Simulation summary

Formula, Space group, Case, experiment, Theory, Remark, Result
C10H2Cl2O2S2, P21/c, at 2 GPa, -, PET-OMat-S+D3(BJ) (machine-learned potential), -, lowest zone-center optical phonon frequency (negative if imaginary) 27.57 cm⁻¹
trigonal CuCdZn2O4, No. 156, -, -, r2SCAN meta-GGA, -, E_form -1.20 eV/atom
orthorhombic Cu6BiSbSe8, No. 38, "biaxial ε_∥ = +1.2%, (001) plane", -, PET-MAD-S 1.6 (machine-learned potential), -, strain-induced change in total energy 0.920 meV/atom; avg. in-plane stress (+ = tension) 0.515 GPa
monoclinic Ta3WAs4, No. 9, -, -, r2SCAN meta-GGA, -, atomic volume 17.5 Å^3/atom
MnAu3Mg, P21/m, on the lattice of MnAu3Al, -, DFT (PBEsol), -, magnetic moment 0.77 μ_B/atom
hexagonal CoNi5, No. 189, "biaxial ε_∥ = -2%, (0001) plane", -, PBEsol+SOC, -, magnetic moment 0.80 μ_B/atom
tetragonal Sr2Ni3ZnGe4, No. 115, -, -, SevenNet-l3i5 (machine-learned potential), -, lowest zone-center optical phonon frequency (negative if imaginary) 43.09 cm⁻¹
SrNiO3, P63mc, -, -, rSCAN, -, effective mass of electrons 1.67 m_e
tetragonal KTaF6, No. 132, -, -, PET-MAD-S 1.6 (machine-learned potential), -, elastic tensor component C44 0.86 GPa; ν_H 0.434
monoclinic WSb4, No. 15, -, -, r2SCAN meta-GGA, -, E_form 0.31 eV/atom
Pb2Cd4Se3Te3, Cm, -, -, DFT (PBEsol), -, hole conductivity effective mass (directional harmonic mean) 0.711 m_e
orthorhombic KAg2PSe4, No. 23, constrained to the KAu2PSe4 lattice, -, r2SCAN meta-GGA, doubtful, effective mass of electrons 0.97 m_e
tetragonal SrMnHgGa2, No. 123, -, -, DFT (PBEsol), -, E_form -0.20 eV/atom
orthorhombic In3Al2B3P8, No. 16, -, -, M08-HX, -, computed energy band gap 3.14 eV
monoclinic PbBi2Te2Se2, No. 10, "under uniaxial strain of +3% in the [100] direction, other dimensions fixed", -, revTPSS, -, effective mass of electrons 0.21 m_e
InSb, Cmcm, +1% biaxial strain in the (100) plane, -, MS-PBEl, -, avg. in-plane stress (+ = tension) 0.914 GPa
B2 PtAl, Pm-3m, -, PtAl (P213): density = 12.8 g/cm³ (X-ray), r2SCAN meta-GGA, -, mass density 12.80 g/cm^3; average nearest-neighbor distance ⟨d_NN⟩ 2.655 Å; cell length a 3.066 Å; average distance from the Pt site to its 8 nearest neighbors 2.655 Å
tetragonal MnNiP, No. 129, -, -, DFT (PBEsol), -, E_form -0.61 eV/atom
beta-TeO2, Pbca, -, volume = 15.36 Å³/atom (diffraction), PET-OMat-S+D3(BJ) (machine-learned potential), -, atomic volume 15.2 Å^3/atom
cubic TaPd7, No. 225, -, -, GFN1-xTB (tight binding), -, lowest zone-center optical phonon frequency (negative if imaginary) -58.52 cm⁻¹
tetragonal Ti4PtAl5, No. 123, -, -, r2SCAN meta-GGA, -, mass density 5.501 g/cm^3; average nearest-neighbor distance ⟨d_NN⟩ 2.778 Å; cell length a 2.844 Å; unit-cell edge length c 19.46 Å; average distance from the Pt site to its 12 nearest neighbors 2.717 Å
monoclinic Hf4Se5S3, No. 6, "Pm-type order, 33% pairs of dissimilar atoms", -, PET-OMAD-S+D3(BJ) (machine-learned potential), -, atomic volume 21.9 Å^3/atom
CaPd4O8, R-3m, -, -, r2SCAN+rVV10, "doubtful: the average over energy may be far from the value at the Fermi level itself, and can even change the other way", density of states N(E) averaged over approximately E_F ± 0.4 eV 0.750 states/eV per atom
tetragonal CTe2, No. 136, -, -, GW (G0W0 from r2SCAN), -, "computed direct gap E_g,dir 2.739 eV"